Calculated properties

formula & symmetry & system & observed & functional & remark & result \\
\hline
Zn4In3Ga3As6Te4 & P1 & - & - & r²SCAN+rVV10 & - & formation energy per atom -0.43 eV/atom \\
RbHf$_{5}$N$_{6}$ & P6$_{3}$/mmc, No. 194 & - & - & r²SCAN & - & atomic volume 13.0 Å³ per atom \\
Cs$_{3}$Na$_{2}$GeAs$_{3}$ & C2/m, No. 12 & - & - & rev-vdW-DF2 & - & atomic volume 32.4 Å³ per atom \\
Hf3SnO2(AsO4)4 & Cm & - & - & r²SCAN & - & mass density 5.73 g/cm3; energy above the lowest-energy combination of other phases 8 meV atom⁻¹; cohesive energy of the solid 5.50 eV/atom \\
wurtz-stannite Cu$_{2}$FeSiS$_{4}$ & - & - & ordered moment 2.9 μB (for Fe, give or take 0.1, at 2 K, by neutron diffraction, on a powder) & r²SCAN & - & maximum atomic magnetic moment μ$_{max}$ 3.22 Bohr magnetons; μ_0M_s 0.00 T; energy of the lowest non-ferromagnetic order relative to the ferromagnetic state -7 meV per magnetic atom \\
Ra8SnO6 & I4/mmm & - & - & HSE06 & - & computed bandgap 0.50 eV \\
zinc aluminate spinel & - & - & formation enthalpy -2071 kJ/mol, or -3.0668 eV/atom (298 K) & r²SCAN+rVV10 & - & formation energy per atom -2.95 eV/atom \\
RbTaTeO6 & Imma & - & - & r²SCAN & - & shear modulus 94 GPa; E 226 GPa \\
Heusler Ru$_{2}$TiSn & Fm$\bar{3}$m, No. 225 & (110) facet & - & RPBE & - & C adsorption energy (RPBE) 1.33 eV; O adsorption energy (RPBE) -0.83 eV; carbon adsorption energy minus oxygen adsorption energy calculated with the RPBE functional 2.16 eV \\
AcVO$_{4}$ & I4$_{1}$/amd, No. 141 & neutral missing O atom (Va$_{O}$) & - & r²SCAN & - & change in total supercell magnetisation on introducing a vacancy 0.00 Bohr magnetons \\
RbLa4InTe4 & P-3m1 & - & - & r²SCAN+rVV10 & - & atomic volume 36.9 Å³ per atom \\
Mg$_{2}$HgCdS$_{4}$ & I$\bar{4}$2m, No. 121 & - & - & r²SCAN & - & mass density 4.22 g/cm3; energy above the lowest-energy combination of other phases 27 meV atom⁻¹; cohesive energy of the solid 3.17 eV/atom \\
Ag$_{12}$Mo$_{4}$O$_{17}$ & P$\bar{4}$, No. 81 & - & - & r²SCAN+U & - & magnetic moment per atom 0.00 μB per atom \\
ScAu$_{2}$In & Cmcm, No. 63 & - & - & r²SCAN & - & computed bandgap 0.00 eV \\
BaNb3O6 & P63/mcm & - & - & r²SCAN & - & formation energy per atom -2.86 eV/atom \\
La$_{2}$CuSiI & P6$_{3}$/mmc, No. 194 & - & - & r²SCAN & - & mass density 6.13 g/cm3; energy above the lowest-energy combination of other phases -26 meV atom⁻¹; cohesive energy of the solid 4.54 eV/atom; D(E$_{F}$) 0.64 per eV per atom \\
Pr$_{7}$BiO$_{8}$I$_{8}$ & P4mm, No. 99 & - & - & r²SCAN & - & formation energy per atom -2.70 eV/atom \\
Na$_{14}$Li & P4$_{2}$/mnm, No. 136 & - & - & r²SCAN & - & shear modulus 3 GPa; E 8 GPa \\
CdGa32Al3N36 & P3 & - & - & r²SCAN & - & mass density 5.92 g/cm3; energy above the lowest-energy combination of other phases 40 meV atom⁻¹; cohesive energy of the solid 4.50 eV/atom; D(E$_{F}$) 0.14 per eV per atom \\
Sc$_{3}$Zr$_{2}$ZnSb$_{3}$ & P6$_{3}$/mcm, No. 193 & - & - & r²SCAN+rVV10 & - & formation energy per atom -0.86 eV/atom \\
In$_{2}$TeSe$_{4}$ & I4/m, No. 87 & - & - & DD-r²SCANH with spin-orbit coupling & - & computed bandgap 2.18 eV \\
LiCaGaN2 & P21/c & - & - & r²SCAN & - & atomic volume 11.7 Å³ per atom \\
HfNb$_{3}$O$_{6}$ & R$\bar{3}$, No. 148 & (10$\bar{1}$1) facet & - & r²SCAN & on (10−11), C next to Hf, H to O & dissociative adsorption barrier of gas-phase CH$_{4}$ (r2SCAN) 0.76 eV; DFT-r2SCAN reaction barrier for CH$_{4}$ dissociation from the adsorbed molecular precursor 1.12 eV; TS energy for CH$_{4}$ bond scission calculated with the r2SCAN meta-GGA 0.76 eV; energy of dissociatively adsorbed CH$_{4}$ with adjacent fragments, using the r²SCAN functional -0.04 eV \\
NbW$_{2}$B & Cmcm, No. 63 & (061) facet & - & PBEsol & - & surface energy per unit area 3.71 J/m^2 \\
TaW$_{3}$Ir$_{4}$Pt$_{4}$ & C2/m, No. 12 & (010) facet & - & r²SCAN & - & surface energy per unit area 2.72 J/m^2 \\
CrZr$_{30}$TiO$_{15}$N$_{33}$ & P1, No. 1 & - & - & r²SCAN & - & atomic volume 12.9 Å³ per atom \\
Zr3N4 & C2/c & interstitial H & - & r²SCAN & may include the filling of a band & H–host binding energy for a single guest atom 0.09 eV \\
BaCd4Al12Te3Se6S12 & Fmm2 & neutral Cd vacancy & - & r²SCAN & - & change in total supercell magnetisation on introducing a vacancy 0.00 Bohr magnetons \\
potassium hexahydridoaluminate & P2$_{1}$/c, No. 14 & - & - & HSEsol & - & formation energy per atom -0.28 eV/atom \\
ZrV$_{17}$B$_{36}$ & P6/mmm, No. 191 & - & - & r²SCAN & - & formation energy per atom -0.77 eV/atom \\
Li$_{2}$TlMgSbSe$_{4}$ & R3m, No. 160 & - & - & G0W0 from r²SCAN (with r²SCAN's spin-orbit coupling added) & - & computed direct bandgap E$_{g}$,dir (G0W0 with SOC) 1.14 eV; computed E$_{g}$,dir − E$_{g}$ (G0W0+SOC) 0.02 eV \\
2H-YCuO$_{2}$ & P6$_{3}$/mmc, No. 194 & - & - & r²SCAN & - & magnetic moment per atom 0.00 μB per atom \\